V5Se4 (vanadium selenide) (I4/m, no. 87), +2.25% equibiaxial strain in (001)
functional: PET-MAD-S 1.6 (machine-learned potential)
atomic volume: 16.3 Å³/atom

Pd5CuP (palladium copper phosphide) (P4/mmm, no. 123)
functional: SevenNet-l3i5 (machine-learned potential)
atomic volume: 15.0 Å³/atom

C10H6N4O4 (Fmmm), at 1.5 GPa
functional: r2SCAN+D3(BJ)-ATM
atomic volume: 8.9 Å³/atom
observed: C10H6N4O4 (Fmmm) at ambient pressure: volume 9.86 Å³/atom (293 K, diffraction)

NiWO4 (nickel tungsten oxide) (P2/c, no. 13)
functional: r²SCAN
atomic volume: 10.6 Å³/atom
observed: volume 10.65 Å³/atom (diffraction)

SrAg6As2 (P4/mmm), at 3 GPa
functional: PET-MAD-S 1.6 (machine-learned potential)
atomic volume: 19.2 Å³/atom

Ir-Cu-Al compound IrCu2Al4 (Cmmm, no. 65), under 1.5 GPa
functional: r²SCAN
atomic volume: 14.2 Å³/atom

LaNiO2 (lanthanum nickel oxide) (P4/mmm, no. 123), under 15 GPa
functional: HSEsol
atomic volume: 11.8 Å³/atom

Pb5SnS5Se (Pm), -2% uniaxial strain along [100]
functional: PET-MAD-S 1.6 (machine-learned potential)
atomic volume: 27.1 Å³/atom

TaW3 (Immm)
functional: PET-OMAD-S (machine-learned potential)
atomic volume: 16.1 Å³/atom

Zr3TaSe8 (zirconium tantalum selenide) (C2/m, no. 12)
functional: GFN1-xTB (tight binding)
remark: doubtful: it relaxed to a cell whose proportions differ from the given one's by over 8%
atomic volume: 22.9 Å³/atom

La6YSe8 (lanthanum yttrium selenide) (Fm-3m, no. 225)
functional: r²SCAN
atomic volume: 29.9 Å³/atom

La2RhAl4Ge2 (I4/mmm)
functional: MACE-MPA-0 (machine-learned potential)
atomic volume: 21.2 Å³/atom

baddeleyite-type TiO2, [010] axis strained uniaxially by +2%
functional: PET-OMat-S (machine-learned potential)
atomic volume: 10.0 Å³/atom
observed: unstrained TiO2 (P21/c): volume 8.68 Å³/atom (diffraction)

BiSbSeTe2 (C2, no. 5), under 1 GPa
functional: PET-OMAD-S (machine-learned potential)
atomic volume: 29.0 Å³/atom

Mg-Y-In compound Mg2Y3In (P-3m1, no. 164)
functional: WC
atomic volume: 25.9 Å³/atom

Sc2ZrTaN4 (P2/m), +2.25% uniaxial strain along [001]
functional: PBEsol
atomic volume: 11.2 Å³/atom

NbZr3Se6Te2 (P3m1)
functional: r2SCAN+D3(BJ)
atomic volume: 25.9 Å³/atom

B7N5P2 (R3m, no. 160), +1.5% equibiaxial strain in (11-20)
functional: SevenNet-0 (machine-learned potential)
atomic volume: 7.7 Å³/atom

PtCo2CuRuAl5 (Cm), +1.5% uniaxial strain along [010]
functional: r²SCAN
atomic volume: 13.9 Å³/atom

CrPt7 (I4/mmm), +3% uniaxial strain along [001]
functional: PBEsol
atomic volume: 14.8 Å³/atom

BeZn3Se4 (beryllium zinc selenide) (P-43m, no. 215), [001] axis strained uniaxially by -1.5%
functional: HSE06
atomic volume: 21.4 Å³/atom

Ti3Ni4Ge4 (Immm), -1% biaxial strain in the (001) plane
functional: r²SCAN
atomic volume: 13.5 Å³/atom

Hf2Ti3N5 (hafnium titanium nitride) (I4/mmm, no. 139)
functional: SevenNet-0 (machine-learned potential)
atomic volume: 10.5 Å³/atom

Ag-Ni-Al compound Ag3Ni3Al (R3m, no. 160)
functional: PBEsol
atomic volume: 13.6 Å³/atom

C12H10Cl2HgN2O4 (P-1, no. 2), under 1 GPa
functional: PET-OMat-S+D3(BJ) (machine-learned potential)
atomic volume: 10.5 Å³/atom
observed: C12H10Cl2HgN2O4 (P-1) at ambient pressure: volume 11.63 Å³/atom (298 K, diffraction)

Ag2TiF6 (silver titanium fluoride) (P-31m, no. 162)
functional: PBEsol
atomic volume: 14.3 Å³/atom

CdZnTe2 (P3m1)
functional: SevenNet-0 (machine-learned potential)
atomic volume: 32.9 Å³/atom

L12-ordered Pt3Cr, -1.5% equibiaxial strain in (110)
functional: PBEsol
atomic volume: 14.2 Å³/atom
observed: unstrained Pt3Cr (Pm-3m): volume 14.52 Å³/atom (diffraction)

COTe (R3m, no. 160)
functional: PET-OMat-S+D3(BJ) (machine-learned potential)
atomic volume: 26.3 Å³/atom

Ti2ZrRuN4 (titanium zirconium ruthenium nitride) (P-6m2, no. 187), under 3 GPa
functional: PBEsol
atomic volume: 10.1 Å³/atom

Ti-V-Co compound TiVCo4 (F-43m, no. 216)
functional: MACE-MPA-0 (machine-learned potential)
atomic volume: 12.2 Å³/atom

Ti-Co-Cu compound Ti2Co3Cu2 (R3m, no. 160)
functional: EAM (force field)
atomic volume: 13.3 Å³/atom